{"compound": "LiNO3", "space_group": "R-3c", "expt.": "formation enthalpy -0.999 eV/atom (298 K)", "method": "optB86b-vdW", "ΔHf [eV per atom]": -1.11}
{"compound": "fluorapatite (Ca5(PO4)3F)", "expt.": "bulk modulus 94 GPa (fluorapatite, mineral, ultrasonic)", "method": "HSE06 hybrid DFT", "bulk modulus B [GPa]": 88}
{"compound": "rock-salt YbSe", "space_group": "Fm-3m", "method": "r²SCAN+rVV10", "C33 [GPa]": 160, "C44 [GPa]": 32.8, "C66 [GPa]": 32.8}
{"compound": "zinc-blende CuCl", "expt.": "highest zone-centre phonon 166 cm⁻¹ (4.2 K, inelastic neutron scattering)", "method": "HSE06 hybrid DFT", "remark": "without LO-TO splitting", "maximum zone-center phonon frequency (no LO-TO splitting) [cm⁻¹]": 146}